Crystal & Space group & Case & Method & Remark & Result & expt. \\
\hline
BCa$_{3}$N$_{3}$ & P4/mmm, #123 & ε_[100] = +2.25%, uniaxial & PET-OMat-S (machine-learned potential) & - & elastic strain energy 3.124 meV atom⁻¹; uniaxial tensile stress (negative in compression) 3.036 GPa & - \\
eta-AuSn$_{4}$ & Ccce, #68 & - & PBEsol & - & average volume per atom 25 Å^3/atom & AuSn4 (Aea2): volume = 24.84 Å³/atom (diffraction) \\
CuSn & R-3m & - & revPBE & - & average DOS within approximately ±0.2 eV of the Fermi level 0.370 states/eV per atom; Fermi velocity averaged over the Fermi surface 11.93 10⁵ m/s & - \\
H-lanthanum orthoborate & - & - & HSE06@PBE & - & calculated E$_{g}$ 7.1 eV & - \\
tetragonal barium titanium oxide & - & uniaxial [100] strain of +2%, laterally clamped & LDA & - & calculated E$_{g}$ 1.8 eV & unstrained BaTiO3 (P4mm): band gap = 3.1 eV (single crystal) \\
alpha-elemental gallium & - & biaxially strained by +2.4% in the (100) plane & PBE & - & average volume per atom 21 Å^3/atom & unstrained Ga (Cmce): volume = 19.47 Å³/atom (diffraction) \\
SnSi3 & P-4m2 & - & LDA & - & stiffness matrix element C44 57.89 GPa & - \\
Ga$_{2}$N$_{3}$Y & P$\bar{3}$m1, #164 & - & rSCAN & doubtful & hole eff. mass (directional harmonic avg.) 0.720 mₑ & - \\